Simulation summary

In3AlGaP5 (Cm) by GFN1-xTB (tight binding) -> Hill shear modulus 31.09 GPa, polycrystalline Young's modulus (Hill) 81.25 GPa, highest Gamma-point phonon wavenumber of the calculated cell 398.7 cm^-1, ΔH_mix relative to In3Al2P5 (Imm2) and In3Ga2P5 (Imm2) -13.00 meV atom⁻¹, polycrystalline Poisson's ratio ν (Hill average) 0.307, empirical Vickers hardness estimate 4.694 GPa
Sn2SSe3 (Cm) by PET-OMat-S+D3(BJ) (machine-learned potential) -> Hill shear modulus 19.03 GPa, polycrystalline Young's modulus (Hill) 48.78 GPa, polycrystalline Poisson's ratio ν (Hill average) 0.282
RhIrO4 (Cmmm) by SevenNet-0 (machine-learned potential) -> Hill shear modulus 73.00 GPa, polycrystalline Young's modulus (Hill) 199.4 GPa
HfTa2C3 (I4/mmm) by PET-OMAD-S (machine-learned potential) -> Hill shear modulus 163.1 GPa, polycrystalline Young's modulus (Hill) 410.0 GPa, C11 487.3 GPa, C12 246.6 GPa, C13 105.2 GPa, C33 639.0 GPa
YSc2InN4 (I-4m2) by PET-OMAD-S (machine-learned potential) -> Hill shear modulus 117.8 GPa, polycrystalline Young's modulus (Hill) 290.0 GPa, C11 325.7 GPa, C12 101.0 GPa, C13 109.1 GPa, C33 330.4 GPa
gallium arsenide by GFN1-xTB (tight binding) -> Hill shear modulus 26.64 GPa, polycrystalline Young's modulus (Hill) 69.07 GPa, C11 82.56 GPa, C12 43.42 GPa, C44 32.76 GPa, polycrystalline Poisson's ratio ν (Hill average) 0.296 [measured: shear modulus = 46.6 GPa, Young's modulus = 116 GPa, C11 = 118.8 GPa (single crystal, 300 K), C12 = 53.72 GPa (zincblende, single crystal, 298 K, adiabatic), C44 = 60 GPa, Poisson's ratio = 0.23]
Ti4HfRuC2N4 (C2) by MACE-MPA-0 (machine-learned potential) -> Hill shear modulus 142.5 GPa, polycrystalline Young's modulus (Hill) 353.7 GPa, highest Gamma-point phonon wavenumber of the calculated cell 617.6 cm^-1, ΔH_mix relative to Ti2HfCN2 (Imm2) and Ti2RuCN2 (Imm2) 8.462 meV atom⁻¹, polycrystalline Poisson's ratio ν (Hill average) 0.241, longitudinal sound speed in the polycrystalline material 7.393 km/s
Ga3AlSb2As2 (Pm) by GGA-PBEsol -> Hill shear modulus 35.67 GPa, polycrystalline Young's modulus (Hill) 89.43 GPa, highest Gamma-point phonon wavenumber of the calculated cell 347.1 cm^-1
KLuF4 (R-3m) by PET-MAD-S 1.6 (machine-learned potential) -> Hill shear modulus 30.75 GPa, polycrystalline Young's modulus (Hill) 78.68 GPa, C11 111.4 GPa, C12 53.52 GPa, C13 32.54 GPa, C33 85.74 GPa
V2Mn (P-3m1) by SevenNet-l3i5 (machine-learned potential) -> Hill shear modulus 61.71 GPa, polycrystalline Young's modulus (Hill) 165.7 GPa, C11 300.6 GPa, C12 161.7 GPa, C13 95.28 GPa, C33 282.1 GPa
Li4In3GaSe8 (R3m) by MACE-MPA-0+D3(BJ) (machine-learned potential) -> Hill shear modulus 13.67 GPa, polycrystalline Young's modulus (Hill) 36.55 GPa, C11 63.76 GPa, C12 32.03 GPa, C13 21.05 GPa, C33 61.41 GPa
Hf5N5SO (Cm) by SevenNet-l3i5 (machine-learned potential) -> Hill shear modulus 63.02 GPa, polycrystalline Young's modulus (Hill) 167.5 GPa, highest Gamma-point phonon wavenumber of the calculated cell 661.2 cm^-1, ΔH_mix relative to Hf5N5O2 (C2/m) and Hf5N5S2 (C2/m) 29.94 meV atom⁻¹, polycrystalline Poisson's ratio ν (Hill average) 0.329, longitudinal sound speed in the polycrystalline material 4.819 km/s
HfSnS2Se2 (Pm) by PET-OMat-S+D3(BJ) (machine-learned potential) -> Hill shear modulus 18.47 GPa, polycrystalline Young's modulus (Hill) 47.30 GPa, polycrystalline Poisson's ratio ν (Hill average) 0.280
Al4Sb3As (P-43m) by PET-OMat-S (machine-learned potential) -> Hill shear modulus 30.12 GPa, polycrystalline Young's modulus (Hill) 75.66 GPa, highest Gamma-point phonon wavenumber of the calculated cell 340.5 cm^-1, ΔH_mix relative to AlAs (F-43m) and AlSb (F-43m) 20.61 meV atom⁻¹
Cd4Se2STe (Amm2) by PET-OMat-S (machine-learned potential) -> Hill shear modulus 14.25 GPa, polycrystalline Young's modulus (Hill) 38.53 GPa, highest Gamma-point phonon wavenumber of the calculated cell 233.0 cm^-1, ΔH_mix relative to Cd4S3Te (Amm2) and Cd4Se3Te (Amm2) 4.570 meV atom⁻¹, polycrystalline Poisson's ratio ν (Hill average) 0.352, longitudinal sound speed in the polycrystalline material 3.455 km/s
Li2HfVO4 (P4/mmm) by PET-OMat-S (machine-learned potential) -> Hill shear modulus 101.4 GPa, polycrystalline Young's modulus (Hill) 254.3 GPa, C11 347.6 GPa, C12 74.48 GPa, C13 60.33 GPa, C33 478.9 GPa
zinc-blende cadmium selenide (F-43m) by GGA-PBEsol -> Hill shear modulus 15.61 GPa, polycrystalline Young's modulus (Hill) 42.62 GPa, C11 64.55 GPa, C12 46.59 GPa, C44 22.61 GPa, polycrystalline Poisson's ratio ν (Hill average) 0.365 [measured: CdSe (F-43m): Young's modulus = 53 GPa (film, on GaSb (211)B substrate, nanoindentation); CdSe (P63mc): shear modulus = 15.3 GPa, Poisson's ratio = 0.37]
InGa5As6 (P31m) by SevenNet-l3i5 (machine-learned potential) -> Hill shear modulus 27.72 GPa, polycrystalline Young's modulus (Hill) 71.04 GPa, C11 93.39 GPa, C12 37.22 GPa, C13 31.03 GPa, C33 101.5 GPa
yttrium oxide (R-3c) by GGA-PBE -> Hill shear modulus 63.11 GPa, polycrystalline Young's modulus (Hill) 164.3 GPa, C11 253.1 GPa, C12 123.8 GPa, C13 86.94 GPa, C33 174.3 GPa [measured: Y2O3 (Ia-3): Young's modulus = 173 GPa (polycrystal, 293 K); Y2O3 (cubic, Ia-3): shear modulus = 66.3 GPa]
La4N3HF2 (Pm) by PET-MAD-S 1.6 (machine-learned potential) -> Hill shear modulus 26.50 GPa, polycrystalline Young's modulus (Hill) 72.07 GPa, highest Gamma-point phonon wavenumber of the calculated cell 908.3 cm^-1
TaNbP2O10 (P4mm) by WC -> Hill shear modulus 70.05 GPa, polycrystalline Young's modulus (Hill) 180.8 GPa, highest Gamma-point phonon wavenumber of the calculated cell 1157 cm^-1, ΔH_mix relative to TaPO5 (P4/nmm) and NbPO5 (P4/nmm) 0.566 meV atom⁻¹, polycrystalline Poisson's ratio ν (Hill average) 0.290, longitudinal sound speed in the polycrystalline material 6.927 km/s
HfZr2Ti3N6 (Cm) by PET-MAD-S 1.6 (machine-learned potential) -> Hill shear modulus 141.9 GPa, polycrystalline Young's modulus (Hill) 352.6 GPa, polycrystalline Poisson's ratio ν (Hill average) 0.243
YMn6Sn2Ge4 (P-6m2) by MACE-MPA-0 (machine-learned potential) -> Hill shear modulus 69.78 GPa, polycrystalline Young's modulus (Hill) 164.2 GPa, highest Gamma-point phonon wavenumber of the calculated cell 282.0 cm^-1, ΔH_mix relative to YMn6Sn6 (P6/mmm) and YMn6Ge6 (P6/mmm) 71.97 meV atom⁻¹, polycrystalline Poisson's ratio ν (Hill average) 0.176, longitudinal sound speed in the polycrystalline material 4.848 km/s
bismuth bromide (C2/m) by PET-MAD-S 1.6+D3(BJ) (machine-learned potential) -> Hill shear modulus 6.57 GPa, polycrystalline Young's modulus (Hill) 16.66 GPa